Calculated properties

When BaCa$_{2}$Ag intermetallic in P4/mmm is calculated with r2SCAN, the ρ is 3.569 g cm⁻³, the mean nearest-neighbour distance is 3.377 Å, the unit-cell parameter a is 3.826 Å, the unit-cell parameter c is 10.34 Å and the Ag-site bond length averaged over the 8 nearest neighbours is 3.228 Å.
We ran PBEsol on NaSrAt$_{3}$ in P6$_{3}$/mmc (pressurized to 3 GPa) and found that its computed band gap E$_{g}$ is 1.36 eV.
When Cs4KRb3Te4 in P-43m, no. 215 is calculated with r2SCAN, the volume is 55.7 Å3/atom.
We ran PET-OMat-S (machine-learned potential) on Ag$_{2}$SiTe$_{3}$ in Imm2 and found that its volume is 31.3 Å3/atom.
We ran PET-MAD-S 1.6 (machine-learned potential) on L12 Pt3Sn in Pm-3m and found that its volume is 16.2 Å3/atom. As measured, Pt3Sn (Pm-3m) has a volume of 16.00 Å³/atom (diffraction).
When BaSrCd$_{4}$In$_{2}$Ga$_{2}$ in Amm2 is calculated with PBEsol, the bulk modulus B is 48 GPa.
When GaAl$_{2}$B$_{2}$Sb$_{5}$ in Imm2 is calculated with r2SCAN, the formation energy per atom is 0.12 eV per atom.
We ran PBEsol on CsRbHOI in Cm and found that its formation energy per atom is -1.45 eV per atom.
We ran PET-MAD-S 1.6 (machine-learned potential) on the lead zinc tin sulfide Pb$_{2}$ZnSnS$_{4}$ in Pmm2 and found that its formation energy per atom is -0.57 eV per atom.
We ran LDA+SOC on the titanium tantalum nitride TiTaN$_{2}$ in P-3m1 (in the HfTaN$_{2}$ lattice) and found that its computed band gap E$_{g}$ is 0.00 eV.
We ran rVV10 on the magnesium molybdenum selenide MgMoSe$_{4}$ in C2/c (-1.5% isotropic strain within the (010) plane) and found that its lowest zone-centre optic mode frequency (negative when imaginary) is -43.13 cm^-1.
We ran PBEsol on CuMgZnAlTe$_{4}$ in I-4 and found that its formation energy per atom is -0.44 eV per atom.
We ran rVV10 on CuSiS$_{3}$ in Pmma and found that its D(E) averaged from about 0.4 eV below to about 0.4 eV above E$_{F}$ is 0.377 states/eV per atom, its shear modulus (VRH average) is 12.99 GPa, its VRH Young's modulus is 34.26 GPa, its highest Gamma-point phonon wavenumber of the calculated cell is 512.8 cm^-1 and its Poisson's ratio (Voigt–Reuss–Hill average) is 0.319.
When In$_{6}$GaPAs$_{6}$ in R3m is calculated with GFN1-xTB (tight binding), the volume is 27.0 Å3/atom.
We ran HISS on TiPtZn intermetallic in P4/nmm and found that its computed band gap E$_{g}$ is 0.00 eV.
When Zn$_{2}$CdHgS$_{3}$Se in Pm (+2.4% isotropic strain within the (001) plane) is calculated with HSE06 (remark: without LO-TO splitting), the maximum zone-center phonon frequency (no LO-TO splitting) is 298 cm^-1.
When Ta$_{4}$Rh intermetallic in I4/m is calculated with optB88-vdW, the D(E) averaged from about 0.2 eV below to about 0.2 eV above E$_{F}$ is 0.701 states/eV per atom.
When PtIr$_{2}$Cu$_{3}$ intermetallic in P-6m2 is calculated with rSCAN (remark: doubtful: it includes the strain energy of another functional's geometry), the formation energy per atom is 0.03 eV per atom.
We ran HSE06 on LaPdAuZn intermetallic in R3m (remark: without LO-TO splitting) and found that its maximum zone-center phonon frequency (no LO-TO splitting) is 170 cm^-1.
We ran r2SCAN+rVV10 on the titanium vanadium molybdenum telluride TiVMoTe$_{6}$ in Cm and found that its formation energy per atom is -0.45 eV per atom.
We ran HSE06 on lanthanum tantalate (LaTaO$_{4}$) in I4$_{1}$/a (biaxially strained by +3.6% in the (001) plane, cell otherwise fixed) (remark: without LO-TO splitting) and found that its maximum zone-center phonon frequency (no LO-TO splitting) is 820 cm^-1. Experimentally, unstrained LaTaO4 (P21/c) has a highest zone-centre phonon of 832 cm⁻¹ (polycrystal, 97.5% dense, infrared reflectivity fit).
When Zn2Cd2OTe3 in C2 is calculated with r2SCAN, the average electron effective mass is 0.07 m₀.
When the indium gallium aluminum phosphide In$_{2}$Ga$_{4}$AlP$_{7}$ in Imm2 (uniaxially strained by +1% along [100]) is calculated with PBEsol, the lowest zone-centre optic mode frequency (negative when imaginary) is 50.60 cm^-1.
When AlGaPN in I-4m2 is calculated with r2SCAN+rVV10, the D(E) averaged from about 0.4 eV below to about 0.4 eV above E$_{F}$ is 0.280 states/eV per atom.